Task: estimate the HSE06+D3 result for Zr5SSe9 (space group P3m1, No. 156) (ε_biax = -3% in the (0001) plane).
Answer: lattice parameter a 3.650 angstrom, lattice constant c 31.73 angstrom, ρ_calc 5.439 g/cm³, average nearest-neighbor distance ⟨dNN⟩ 2.643 angstrom, distance from zirconium to the closest atom in its first coordination shell 2.541 angstrom and longest Zr–neighbour distance in the first coordination sphere 2.671 angstrom

Task: estimate the r2SCAN result for VGe2 (space group I4/mmm).
Answer: lattice parameter a 3.259 angstrom, lattice constant c 8.179 angstrom, ρ_calc 7.502 g/cm³ and average nearest-neighbor distance ⟨dNN⟩ 2.638 angstrom

Q: What does r2SCAN give for InCrO2 (space group C2/m, No. 12) (ε_biax = -1.5% in the (010) plane)?
A: The lattice parameter a is 5.073 angstrom, the b is 3.029 angstrom, the lattice constant c is 6.654 angstrom, the ρ_calc is 6.670 g/cm³, the average nearest-neighbor distance ⟨dNN⟩ is 2.042 angstrom and the distance from indium to the closest atom in its first coordination shell is 2.216 angstrom.

Task: estimate the HSE06 result for MgCd3S4 (space group R3m).
Answer: lattice parameter a 4.124 angstrom, lattice constant c 40.40 angstrom, ρ_calc 4.100 g/cm³ and average nearest-neighbor distance ⟨dNN⟩ 2.510 angstrom

Task: estimate the PBEsol result for hcp Ni (space group P63/mmc).
Answer: lattice parameter a 2.443 angstrom, lattice constant c 4.020 angstrom, ρ_calc 9.378 g/cm³, average nearest-neighbor distance ⟨dNN⟩ 2.443 angstrom, distance from nickel to the closest atom in its first coordination shell 2.443 angstrom and longest Ni–neighbour distance in the first coordination sphere 2.456 angstrom
Measurements on it find a = 2.495, c = 4.048 Å (hcp, 298 K). Measurements on Ni (Fm-3m) find a density of 8890 kg/m³ (298 K, 99.6% pure).

Q: What does HSE06 give for Na2ScBiSe2S2 (space group P2/m) (+0.5% biaxial strain in the (001) plane)?
A: The lattice parameter a is 6.993 angstrom, the b is 3.999 angstrom, the lattice constant c is 7.202 angstrom, the ρ_calc is 4.566 g/cm³, the average nearest-neighbor distance ⟨dNN⟩ is 2.760 angstrom and the distance from selenium to the closest atom in its first coordination shell is 2.749 angstrom.

Task: estimate the r2SCAN result for Ba2IrPtIn4 (space group Amm2, No. 38) (under uniaxial strain of +2% in the [010] direction).
Answer: lattice parameter a 8.006 angstrom, b 4.606 angstrom, ρ_calc 8.707 g/cm³, average nearest-neighbor distance ⟨dNN⟩ 2.878 angstrom, longest Ba–neighbour distance in the first coordination sphere 3.767 angstrom and mean transverse normal strain -0.861 %

Task: estimate the r²SCAN+rVV10 result for CrSiTe3 (space group R-3, No. 148).
Answer: lattice parameter a 6.814 angstrom, lattice constant c 20.91 angstrom, ρ_calc 5.486 g/cm³ and average nearest-neighbor distance ⟨dNN⟩ 2.526 angstrom
When it is measured, a = 6.758 Å (hexagonal) and the density is 5.621 g/cm³ (hexagonal, calculated from X-ray cell).

Task: estimate the r2SCAN result for NiAg8In5 (space group Amm2, No. 38) (ε_biax = -1.5% in the (001) plane).
Answer: lattice parameter a 4.534 angstrom, b 3.063 angstrom, lattice constant c 36.98 angstrom, ρ_calc 9.672 g/cm³, average nearest-neighbor distance ⟨dNN⟩ 2.837 angstrom and distance from nickel to the closest atom in its first coordination shell 2.859 angstrom

Task: estimate the r2SCAN result for ScGa2AlN4 (space group Pm, No. 6) (external pressure of 2 GPa).
Answer: lattice parameter a 5.188 angstrom, b 3.233 angstrom, lattice constant c 5.617 angstrom, ρ_calc 4.713 g/cm³, average nearest-neighbor distance ⟨dNN⟩ 1.926 angstrom and distance from gallium to the closest atom in its first coordination shell 1.913 angstrom

Task: estimate the r2SCAN result for In3GaTe3Se (space group Cm, No. 8) (under uniaxial strain of -0.75% in the [010] direction).
Answer: lattice parameter a 14.31 angstrom, b 4.273 angstrom, lattice constant c 7.435 angstrom, ρ_calc 6.514 g/cm³, average nearest-neighbor distance ⟨dNN⟩ 2.955 angstrom and distance from selenium to the closest atom in its first coordination shell 2.888 angstrom

Task: estimate the PBEsol result for Eu2O2Se (space group P-3m1) (+4.5% uniaxial strain along [11-20]).
Answer: lattice parameter a 3.857 angstrom, lattice constant c 6.878 angstrom, ρ_calc 7.540 g/cm³, average nearest-neighbor distance ⟨dNN⟩ 2.435 angstrom, distance from selenium to the closest atom in its first coordination shell 2.989 angstrom and longest Se–neighbour distance in the first coordination sphere 3.049 angstrom
Measurements on unstrained Eu2O2Se (P-3m1) find a = 3.902 Å (single crystal, 100 K, single-crystal X-ray diffraction).

Q: What does HSE06+D3 give for B2S2O9 (space group C2, No. 5) (external pressure of 3 GPa)?
A: The lattice parameter a is 7.734 angstrom, the b is 4.117 angstrom, the lattice constant c is 8.192 angstrom, the ρ_calc is 2.938 g/cm³, the average nearest-neighbor distance ⟨dNN⟩ is 1.431 angstrom and the distance from sulfur to the closest atom in its first coordination shell is 1.388 angstrom.
Measurements on B2S2O9 (C2) find a = 7.76, b = 4.166, c = 8.613 Å (quoted from Logemann and Wickleder, on the paper's own axes).

Task: estimate the r2SCAN result for TaNb3P8 (space group P1, No. 1) (ε_biax = +3.6% in the (001) plane).
Answer: lattice parameter a 4.896 angstrom, b 6.822 angstrom, lattice constant c 6.691 angstrom, ρ_calc 5.842 g/cm³, average nearest-neighbor distance ⟨dNN⟩ 2.483 angstrom and distance from niobium to the closest atom in its first coordination shell 2.587 angstrom

Task: estimate the PBEsol result for CaMo2O4 (space group I41/amd, No. 141).
Answer: lattice parameter a 6.789 angstrom, lattice constant c 6.928 angstrom, ρ_calc 6.156 g/cm³ and average nearest-neighbor distance ⟨dNN⟩ 2.134 angstrom

Q: What does r²SCAN+D3(BJ) give for CBr3F (space group Pnma, No. 62)?
A: The lattice parameter a is 8.521 angstrom, the b is 9.697 angstrom, the lattice constant c is 6.305 angstrom, the ρ_calc is 3.451 g/cm³, the average nearest-neighbor distance ⟨dNN⟩ is 1.700 angstrom and the distance from fluorine to the closest atom in its first coordination shell is 1.337 angstrom.
Measurements on CBr3F (Pnma) find a = 8.493, b = 9.644, c = 6.227 Å (1.5 K, powder neutron diffraction, on the paper's own axes).

Q: What does r2SCAN give for Hg3WN4 (space group I-42m, No. 121) (under uniaxial strain of -2% in the [001] direction)?
A: The lattice parameter a is 5.135 angstrom, the lattice constant c is 9.782 angstrom, the ρ_calc is 10.84 g/cm³, the average nearest-neighbor distance ⟨dNN⟩ is 2.042 angstrom, the distance from nitrogen to the closest atom in its first coordination shell is 1.881 angstrom and the mean transverse normal strain is 0.816 %.

Task: estimate the r2SCAN result for Si3C2Sn (space group P3m1, No. 156) (ε_biax = +0.75% in the (0001) plane).
Answer: lattice parameter a 3.500 angstrom, lattice constant c 17.48 angstrom, ρ_calc 4.065 g/cm³, average nearest-neighbor distance ⟨dNN⟩ 2.026 angstrom, distance from tin to the closest atom in its first coordination shell 2.164 angstrom and longest Sn–neighbour distance in the first coordination sphere 2.212 angstrom

Task: estimate the r2SCAN result for MgZr3C (space group Pm-3m, No. 221).
Answer: lattice parameter a 4.597 angstrom, ρ_calc 5.300 g/cm³ and average nearest-neighbor distance ⟨dNN⟩ 2.489 angstrom

Q: What does r2SCAN give for Mn2Co2Al7 (space group C2/m, No. 12) (ε_biax = +2% in the (001) plane)?
A: The lattice parameter a is 6.345 angstrom, the b is 7.863 angstrom, the lattice constant c is 6.376 angstrom, the ρ_calc is 4.491 g/cm³, the average nearest-neighbor distance ⟨dNN⟩ is 2.467 angstrom and the distance from aluminum to the closest atom in its first coordination shell is 2.446 angstrom.

Q: What does r2SCAN give for Ag2CuAu9 (space group C2/m, No. 12) (ε_biax = +1.5% in the (100) plane)?
A: The lattice parameter a is 13.79 angstrom, the b is 5.902 angstrom, the lattice constant c is 5.084 angstrom, the ρ_calc is 16.47 g/cm³, the average nearest-neighbor distance ⟨dNN⟩ is 2.820 angstrom and the distance from silver to the closest atom in its first coordination shell is 2.869 angstrom.

Q: What does r²SCAN+rVV10 give for Si2C3 (space group R3m, No. 160) (external pressure of 6 GPa)?
A: The lattice parameter a is 2.786 angstrom, the average nearest-neighbor distance ⟨dNN⟩ is 1.719 angstrom, the distance from carbon to the closest atom in its first coordination shell is 1.536 angstrom and the longest C–neighbour distance in the first coordination sphere is 1.879 angstrom.

Task: estimate the r2SCAN result for HfScIr2 (space group Fm-3m, No. 225).
Answer: lattice parameter a 6.489 angstrom, ρ_calc 14.78 g/cm³ and average nearest-neighbor distance ⟨dNN⟩ 2.810 angstrom

Task: estimate the r2SCAN result for In4Cd3 (space group R-3m, No. 166) (external pressure of 3 GPa) (remark: doubtful: the k-mesh, or the interpolation on it, may be too coarse).
Answer: lattice parameter a 5.074 angstrom, lattice constant c 22.24 angstrom, distance from cadmium to the closest atom in its first coordination shell 3.094 angstrom and longest Cd–neighbour distance in the first coordination sphere 3.652 angstrom